* Mo$_4$S$_3$Se$_4$Te (Pm), [010] axis strained by +1%, remaining dimensions unchanged: HSE06@PBE calculated bandgap energy 1.0 eV
* WMo$_3$Se$_8$ (P$\bar{6}$m2), -0.5% strain applied along the [1$\bar{1}$00] axis: DFT-LDA calculated bandgap energy 0.7 eV
* Cs$_2$PbSnBr$_6$ (P4/m): PBE0@PBE calculated bandgap energy 2.3 eV
* CdGa2GeN4 (I-4), +0.75% biaxial strain in the (001) plane: HSE06@PBE calculated bandgap energy 2.0 eV
* Mg$_2$CdZn$_3$O$_6$ (Cm), -0.75% strain applied along the [001] axis: HSE06@PBE calculated bandgap energy 2.8 eV
* Ag$_2$Cu$_2$OS (Cmm2), [100] axis strained by -3%, remaining dimensions unchanged: B3LYP calculated bandgap energy 2.2 eV
* LiSbS2 (R-3m): GW (G0W0 from PBEsol) calculated bandgap energy 1.4 eV
* MgInAlO$_4$ (R3m), P = 4.5 GPa: GGA-PBEsol calculated bandgap energy 2.5 eV
* Mg$_5$ZnO$_6$ (C2/m): GGA-PBEsol calculated bandgap energy 3.5 eV
* β-GaAlO3 (C2/m), +2.4% biaxial strain in the (010) plane: PBE+D3 calculated bandgap energy 2.6 eV [experiment: GaAlO3 (alloy, R-3c): band gap 6.45 eV (film, XPS energy-loss onset)]
* PbSrTi$_2$O$_6$ (P4mm): GLLB-SC calculated bandgap energy 3.7 eV [experiment: Pb0.5Sr0.5TiO3 (alloy): optical gap 3.55 eV (film)]
* ferroelectric lithium metaniobate (R3c), sheared by +6.75% between the [1$\bar{1}$00] and [0001] axes: HSE06@PBE calculated bandgap energy 5.3 eV [experiment: unstrained LiNbO3 (trigonal, R3c): band gap 4.0 eV]
* Pb$_2$HfTiO$_6$ (P4mm), P = 20 GPa: HSE calculated bandgap energy 3.0 eV
* HfZrS$_4$ (P2/m): HSE06@PBE calculated bandgap energy 1.6 eV
* B2 cobalt monoaluminide (Pm$\bar{3}$m), biaxial ε$_∥$ = +1%, (001) plane: r²SCAN calculated bandgap energy 0.0 eV [experiment: unstrained CoAl (Pm-3m): band gap 0 eV (metallic, no gap)]
* In2ClBr, sheet: HSE06@PBE calculated bandgap energy 3.1 eV
* ScCuS$_2$ (P3m1): HSEsol calculated bandgap energy 1.8 eV [experiment: band gap 2.05 eV (powder, diffuse reflection spectroscopy)]
* antifluorite Li2Te (Fm-3m): HSE06@PBE calculated bandgap energy 3.1 eV
* beta-trigermanium tetranitride (P6$_3$/m), biaxial ε$_∥$ = +1.5%, (0001) plane: PBE0@PBE calculated bandgap energy 3.8 eV
* SnReS2Se2 (P3m1): DFT-LDA calculated bandgap energy 0.0 eV
* ScPb2NbO6 (Pmm2), +0.8% uniaxial strain along [010]: DFT-LDA calculated bandgap energy 2.2 eV [experiment: unstrained ScPb2NbO6 (alloy, Pm-3m): band gap 3.2 eV (optical absorption edge)]
* WReS4 (P-6m2), on the lattice of WReSe4: GGA-PBEsol calculated bandgap energy 0.0 eV
* GeSi$_2$ (Cm), -2% strain applied along the [100] axis: GGA-PBEsol (remark: doubtful: the gap is so narrow that the bands may be crossed or inverted) calculated bandgap energy 0.1 eV
* MnFe (P4/nmm): GGA-PBEsol calculated bandgap energy 0.0 eV